First-principles data

rock-salt magnesium sulfide [Fm-3m]
functional: DFT-PBEsol
volume: 17 Å³ per atom
experiment: volume 17.61 Å³/atom (diffraction)

Ni4N [Pm-3m]
functional: SevenNet-l3i5 (machine-learned potential)
volume: 10 Å³ per atom

ordered In₀.₅Al₀.₅P₀.₂₅As₀.₇₅ [P3m1]
functional: BLYP
volume: 27 Å³ per atom

HfTaC2 [P4/mmm]
functional: PET-OMAD-S (machine-learned potential)
volume: 11 Å³ per atom